Rh5B4 in P63/mmc, (10-10) biaxial strain, ε = +2.4% | PET-MAD-S 1.6 (machine-learned potential) | volume 11 A^3/atom; vs lab value: unstrained Rh5B4 (P63/mmc): volume = 10.72 Å³/atom (diffraction)
In2GaAlAs4 in P-4m2 | PET-OMat-S+D3(BJ) (machine-learned potential) | VRH shear modulus G 29.79 GPa | VRH Young's modulus 76.95 GPa | stiffness matrix element C11 109.3 GPa | stiffness matrix element C12 27.28 GPa | stiffness matrix element C13 48.24 GPa | stiffness matrix element C33 87.41 GPa
ordered Ga0.5Al0.5Sb in Cm | r2SCAN meta-GGA | calculated density 4.832 g/cm3 | average nearest-neighbor distance 2.661 Å | lattice parameter a 22.54 Å | b 4.347 Å | unit-cell edge length c 7.160 Å | conventional-cell β 90.00 degrees
HfTiSe2Te2 in P3m1 | r²SCAN+rVV10 | calculated density 6.665 g/cm3 | average nearest-neighbor distance 2.681 Å | lattice parameter a 3.767 Å | unit-cell edge length c 12.97 Å | ⟨d⟩ from the Ti site to its 6 NNs 2.682 Å